According to PBE+D3(BJ), chalcopyrite BeSiAs₂ has a calculated E_g of 1.09 eV. According to optB88-vdW, an ultrathin sheet of Hf₄TiZrS₁₂ has a calculated E_g of 0.90 eV. At the DFT (PBEsol) level, a (0 1 0)-oriented surface of ditantalum pentoxide (Ta₂O₅) (space group Cmmm) (slab thickness = 19.5 Å) shows a calculated E_g of 0.92 eV. In the lab, bulk Ta2O5 (phase not stated) shows a band gap of 3.9 eV. At the MS2 level, an AlNaGe(1 0 0) slab (space group P4/nmm) (slab thickness = 4.2 Å) shows a calculated E_g of 0.37 eV. According to DFT (PBE), Si₅CGe₄ (space group Imm2) has a calculated E_g of 0.00 eV. At the DFT (PBEsol) level, a (110) film of Cu (about 8 Å thick, with Au for the outermost Cu) shows a calculated E_g of 0.00 eV. According to r2SCAN meta-GGA, an ultrathin sheet of Mo₂S₃Se (space group Cm) (1-layer) has a calculated E_g of 1.71 eV. Experimentally, Mo2S3Se (alloy, P63/mmc) has an optical gap of 1.79 eV (1 layer, photoluminescence). At the PBEsol+D3(BJ) level, the (11-20) surface of rhombohedral Bi (space group R-3m) (9.2 Å film) shows a calculated E_g of 0.00 eV. When bulk Bi (R-3m) is measured, the smallest direct gap is 0.01 eV (semimetal, gap at L point, approximate). At the DFT (PBEsol) level, Ge3Sn3N8 (space group R-3m) shows a calculated E_g of 0.83 eV. At the DFT-LDA level, a (001) film of SrS (about 9 Å thick, with Pb for the outermost Sr) shows a calculated E_g of 0.93 eV. At the LAK level, LS2 (Li₂Si₂O₅) (space group Ccc2) shows a calculated E_g of 5.90 eV. At the DFT (PBE) level, a (10-11) slab of sodium metaniobate (NaNbO₃) (thickness: approx. 9 Å) shows a calculated E_g of 3.82 eV.